Simulation summary

Calculations on Li<sub>4</sub>TaBiNb<sub>2</sub>O<sub>12</sub> [R3, no. 146] (-1.5% [0001] uniaxial strain) with r²SCAN+D3(BJ) yield an average volume per atom of 10.5 Å³/atom.
Calculations on Ca<sub>2</sub>P (calcium phosphide) [R-3m, no. 166] ((0001)-plane biaxial strain: -1%) with r²SCAN+D3(BJ) yield an average volume per atom of 33.7 Å³/atom.
With PET-OMat-S (machine-learned potential), we obtain for ZrW<sub>5</sub>N<sub>6</sub> (zirconium tungsten nitride) [C2/m, no. 12] an average volume per atom of 11.1 Å³/atom.
With vdW-DF-cx, we obtain for Ge<sub>4</sub>Se<sub>3</sub>Te [Pm, no. 6] ((001)-plane biaxial strain: -1%) an average volume per atom of 24.4 Å³/atom.
With PBE, we obtain for SnPbGe<sub>2</sub> (tin lead germanide) [R3m, no. 160] an average volume per atom of 31.7 Å³/atom.
With SevenNet-0 (machine-learned potential), we obtain for Ir<sub>2</sub>NiCu intermetallic [P-6m2, no. 187] an average volume per atom of 13.1 Å³/atom.
With PBE, we obtain for CsB<sub>2</sub>C<sub>6</sub> [Amm2, no. 38] (+1.6% [010] uniaxial strain) an average volume per atom of 15.8 Å³/atom.
Calculations on Ni<sub>2</sub>SiGe [Pmc2<sub>1</sub>, no. 26] (-2.25% [010] uniaxial strain) with MACE-MPA-0 (machine-learned potential) yield an average volume per atom of 12.8 Å³/atom.
Calculations on WMoSSe3 [P3m1] (+1% biaxial strain in the (0001) plane) with GFN1-xTB (tight binding) yield an average volume per atom of 19.1 Å³/atom.
Calculations on rock-salt vanadium carbide [Fm-3m, no. 225] with RPBE yield an average volume per atom of 9.1 Å³/atom. Measurements on it find a volume of 9.14 Å³/atom (diffraction).
Calculations on Co<sub>3</sub>NiSi<sub>4</sub> (cobalt nickel silicide) [R3, no. 146] with LDA yield an average volume per atom of 10.5 Å³/atom.
Calculations on YBaCuFeO<sub>5</sub> [P4mm, no. 99] ((001)-plane biaxial strain: +2.4%) with PBEsol yield an average volume per atom of 12.8 Å³/atom.
Calculations on In<sub>2</sub>Ga<sub>3</sub>AsN<sub>4</sub> [P1, no. 1] (+1.6% [001] uniaxial strain) with PET-MAD-S 1.6 (machine-learned potential) yield an average volume per atom of 14.9 Å³/atom.
With PET-OMat-S (machine-learned potential), we obtain for ZrMoN2 [R-3m] an average volume per atom of 11.0 Å³/atom.
Calculations on CrFeO<sub>3</sub> (chromium iron oxide) [R3c, no. 161] with SevenNet-0 (machine-learned potential) yield an average volume per atom of 10.4 Å³/atom.
Calculations on WSiGe [P3<sub>2</sub>12, no. 153] (+0.75% [0001] uniaxial strain) with r²SCAN+D3(BJ)-ATM yield an average volume per atom of 14.1 Å³/atom.
Calculations on Be<sub>2</sub>HfCo intermetallic [Fm-3m, no. 225] with PBEsol yield an average volume per atom of 11.3 Å³/atom.
Calculations on LaBiAl<sub>2</sub>O<sub>6</sub> (lanthanum bismuth aluminum oxide) [P4<sub>2</sub>/mcm, no. 132] (pressure: 8 GPa) with PBEsol yield an average volume per atom of 10.3 Å³/atom.
With PET-OMat-S+D3(BJ) (machine-learned potential), we obtain for YScGaN<sub>3</sub> (yttrium scandium gallium nitride) [P3m1, no. 156] ((0001)-plane biaxial strain: +1.5%) an average volume per atom of 11.9 Å³/atom.
Calculations on Ni<sub>3</sub>In<sub>2</sub>Bi<sub>2</sub> intermetallic [C2/m, no. 12] ((100)-plane biaxial strain: +1.5%) with CHGNet 0.3.0 (machine-learned potential) yield an average volume per atom of 19.9 Å³/atom.
With PBEsol, we obtain for cadmium sulfate [Cmcm, no. 63] an average volume per atom of 12.2 Å³/atom. In experiments on CdSO4 (Pmn21), the volume is 12.12 Å³/atom (diffraction).
With PBE, we obtain for In<sub>4</sub>NPAs<sub>2</sub> [Cm, no. 8] ((001)-plane biaxial strain: -1%) an average volume per atom of 24.6 Å³/atom.
Calculations on MgCr<sub>4</sub>S<sub>8</sub> (magnesium chromium sulfide) [R3m, no. 160] with SevenNet-l3i5 (machine-learned potential) (remark: doubtful) yield an average volume per atom of 18.5 Å³/atom.
Calculations on AuInSe<sub>2</sub> (gold indium selenide) [P3m1, no. 156] with PBE yield an average volume per atom of 29.6 Å³/atom.